Computed values

Compound	Space group	Theory	Remark	Result	experiment
SnSi₇C₈	No. 42	PET-OMat-S (machine-learned potential)	-	G_VRH 163.1 GPa; E_Hill 381.3 GPa; VRH Poisson's ratio 0.169; estimated Vickers hardness (empirical correlation) 24.62 GPa	-
RbGaBiH	No. 156	PET-MAD-S 1.6+D3(BJ) (machine-learned potential)	-	G_VRH 18.81 GPa; E_Hill 45.60 GPa; elastic stiffness constant C11 69.23 GPa; elastic stiffness constant C12 17.56 GPa; elastic stiffness constant C13 11.38 GPa; elastic stiffness constant C33 34.11 GPa	-
YZn₂Ga₂	No. 139	HSEsol	-	G_VRH 47.61 GPa; E_Hill 121.0 GPa; elastic stiffness constant C11 136.6 GPa; elastic stiffness constant C12 54.03 GPa; elastic stiffness constant C13 66.53 GPa; elastic stiffness constant C33 146.1 GPa	-
HfMoN	No. 129	MACE-MPA-0 (machine-learned potential)	-	G_VRH 129.2 GPa; E_Hill 339.0 GPa; elastic stiffness constant C11 476.8 GPa; elastic stiffness constant C12 192.7 GPa; elastic stiffness constant C13 209.0 GPa; elastic stiffness constant C33 530.2 GPa	-
Sr₂Y₂Au₂Se₃S₃	No. 6	PET-OMAD-S (machine-learned potential)	-	G_VRH 26.19 GPa; E_Hill 66.97 GPa; ω_max(Γ) of the simulation cell 261.9 cm^-1; VRH Poisson's ratio 0.278; polycrystalline P-wave velocity 3.720 km/s; isotropic aggregate VS 2.062 km/s	-
ScAlInTe₄	No. 74	PET-MAD-S 1.6 (machine-learned potential)	-	G_VRH 18.68 GPa; E_Hill 49.42 GPa; ω_max(Γ) of the simulation cell 276.5 cm^-1; ΔH_mix relative to ScIn₂Te₄ (Imma) and ScAl₂Te₄ (Imma) 3.082 meV per atom; VRH Poisson's ratio 0.323; polycrystalline P-wave velocity 3.682 km/s	-
Ta₂NbWC₄	No. 99	PET-OMAD-S (machine-learned potential)	-	G_VRH 140.1 GPa; E_Hill 365.3 GPa; elastic stiffness constant C11 492.6 GPa; elastic stiffness constant C12 289.9 GPa; elastic stiffness constant C13 145.9 GPa; elastic stiffness constant C33 639.6 GPa	-
K₂BiSbS₂Se₂	No. 8	PET-MAD-S 1.6 (machine-learned potential)	-	G_VRH 15.14 GPa; E_Hill 36.79 GPa; ω_max(Γ) of the simulation cell 279.3 cm^-1; VRH Poisson's ratio 0.215; polycrystalline P-wave velocity 3.071 km/s; isotropic aggregate VS 1.850 km/s	-
V₂Mo₃Cr₄	No. 164	PET-OMat-S (machine-learned potential)	-	G_VRH 92.86 GPa; E_Hill 245.4 GPa; elastic stiffness constant C11 347.0 GPa; elastic stiffness constant C12 161.2 GPa; elastic stiffness constant C13 179.9 GPa; elastic stiffness constant C33 328.0 GPa	-
Ta₇Mo	No. 139	SevenNet-0 (machine-learned potential)	-	G_VRH 17.89 GPa; E_Hill 52.16 GPa; elastic stiffness constant C11 226.7 GPa; elastic stiffness constant C12 199.8 GPa; elastic stiffness constant C13 187.8 GPa; elastic stiffness constant C33 242.0 GPa	-
Cu₄Pd₂Co₈NiPt	No. 139	MACE-MPA-0 (machine-learned potential)	-	G_VRH 82.93 GPa; E_Hill 214.5 GPa; ω_max(Γ) of the simulation cell 242.3 cm^-1; ΔH_mix relative to Cu₂PdCo₄Ni (P4/mmm) and Cu₂PdCo₄Pt (P4/mmm) -3.249 meV per atom; VRH Poisson's ratio 0.293; polycrystalline P-wave velocity 5.267 km/s	-
LiSrSb	No. 129	DFT-r2SCAN	-	G_VRH 25.86 GPa; E_Hill 62.42 GPa; elastic stiffness constant C11 77.35 GPa; elastic stiffness constant C12 13.72 GPa; elastic stiffness constant C13 23.48 GPa; elastic stiffness constant C33 47.82 GPa	-
CaTa2NbO8	Cm	MACE-MPA-0 (machine-learned potential)	-	G_VRH 30.52 GPa; E_Hill 84.87 GPa; ω_max(Γ) of the simulation cell 853.6 cm^-1; ΔH_mix relative to CaNb₃O₈ (Cm) and CaTa₃O₈ (Cm) -14.57 meV per atom; VRH Poisson's ratio 0.391; polycrystalline P-wave velocity 5.414 km/s	-
Fe₈CoRhPt₂	No. 12	SevenNet-l3i5 (machine-learned potential)	-	G_VRH 72.02 GPa; E_Hill 193.6 GPa; ω_max(Γ) of the simulation cell 323.9 cm^-1; ΔH_mix relative to Fe₄RhPt (Cmmm) and Fe₄CoPt (Cmmm) 11.56 meV per atom; VRH Poisson's ratio 0.344; polycrystalline P-wave velocity 5.256 km/s	-
Zn₂SnSiAs₄	No. 121	DFT-PBEsol	-	G_VRH 36.72 GPa; E_Hill 93.38 GPa; elastic stiffness constant C11 101.4 GPa; elastic stiffness constant C12 51.15 GPa; elastic stiffness constant C13 51.70 GPa; elastic stiffness constant C33 101.1 GPa	-
RbNaMg₂Bi₂	No. 99	PET-MAD-S 1.6 (machine-learned potential)	-	G_VRH 10.70 GPa; E_Hill 26.14 GPa; elastic stiffness constant C11 51.65 GPa; elastic stiffness constant C12 2.37 GPa; elastic stiffness constant C13 9.02 GPa; elastic stiffness constant C33 15.10 GPa	-
Ta₄IrCo	No. 124	PET-OMat-S (machine-learned potential)	-	G_VRH 70.31 GPa; E_Hill 190.8 GPa; elastic stiffness constant C11 317.4 GPa; elastic stiffness constant C12 207.5 GPa; elastic stiffness constant C13 141.7 GPa; elastic stiffness constant C33 388.2 GPa	-
HfO2	P42/nmc	DFT-r2SCAN	-	G_VRH 69.22 GPa; E_Hill 186.8 GPa; elastic stiffness constant C11 407.6 GPa; elastic stiffness constant C12 252.8 GPa; elastic stiffness constant C13 68.89 GPa; elastic stiffness constant C33 328.5 GPa	HfO2 (P21/c): shear modulus = 109.2 GPa (powder, sonic resonance at room temperature); HfO2 (monoclinic, P21/c): Young's modulus = 240 GPa (298 K)
MoWCo₃Pt₄	No. 8	DFT-r2SCAN	doubtful	G_VRH 116.0 GPa; E_Hill 302.0 GPa; ω_max(Γ) of the simulation cell 237.9 cm^-1; VRH Poisson's ratio 0.302; polycrystalline P-wave velocity 4.982 km/s; isotropic aggregate VS 2.654 km/s	-
cubic strontium stannate	-	AM05	-	G_VRH 99.52 GPa; E_Hill 244.2 GPa; elastic stiffness constant C11 307.2 GPa; elastic stiffness constant C12 69.82 GPa; elastic stiffness constant C44 88.46 GPa; VRH Poisson's ratio 0.227	-
Hg₇Se₂Te₅	No. 8	DFT-PBEsol	-	G_VRH 12.94 GPa; E_Hill 35.36 GPa; VRH Poisson's ratio 0.366	-
Sr₂MgPt₂Sn₃	No. 8	PET-OMat-S (machine-learned potential)	-	G_VRH 28.95 GPa; E_Hill 73.87 GPa; VRH Poisson's ratio 0.276; polycrystalline P-wave velocity 3.458 km/s; isotropic aggregate VS 1.923 km/s; Debye characteristic temperature from elastic data 217.8 K	-
Fe4Co8In3Ga	Pm-3m	PET-OMat-S (machine-learned potential)	-	G_VRH 64.89 GPa; E_Hill 172.0 GPa; ω_max(Γ) of the simulation cell 268.3 cm^-1; ΔH_mix relative to FeCo₂Ga (Fm3̄m) and FeCo₂In (Fm3̄m) 3.486 meV per atom; VRH Poisson's ratio 0.325; polycrystalline P-wave velocity 5.299 km/s	-
Ge₃Si₁₁	No. 8	SevenNet-l3i5 (machine-learned potential)	-	G_VRH 44.34 GPa; E_Hill 113.5 GPa; VRH Poisson's ratio 0.280; estimated Vickers hardness (empirical correlation) 6.695 GPa	-